Calculated properties

Na2HgZnBr4 (I-42m) by DFT-r2SCAN -> formation energy per atom -1.20 eV/atom
TeO2 (P21/c) by r2SCAN+D4 -> formation energy per atom -1.08 eV/atom; vs measured: TeO2 (P41212): formation enthalpy -323.3 kJ/mol, or -1.117 eV/atom (298 K, Barin thermochemical tables)
In3CrO6 (R-3) by r2SCAN+U -> formation energy per atom -2.04 eV/atom
CoAu2Te5 (P21/m) by r2SCAN+rVV10 -> formation energy per atom -0.08 eV/atom
HfZnP (P21/m) by r2SCAN+rVV10 -> formation energy per atom -0.91 eV/atom
ZrW2O7 (P21/c) by r2SCAN+rVV10 -> formation energy per atom -2.68 eV/atom
TiMo4Ga2 (P2/m) by DFT-r2SCAN -> formation energy per atom -0.24 eV/atom
Sn3S5 (P-1) by r2SCAN+rVV10 -> formation energy per atom -0.45 eV/atom
SrMn2Ge (P63/mmc) by DFT-r2SCAN -> formation energy per atom -0.18 eV/atom
ScNb3Fe8 (P-3m1) by DFT-r2SCAN -> formation energy per atom -0.06 eV/atom
MnCoP (Pnma) by DFT-r2SCAN -> formation energy per atom -0.64 eV/atom
Sc2ZrRu (Fm-3m) by DFT-r2SCAN -> formation energy per atom -0.02 eV/atom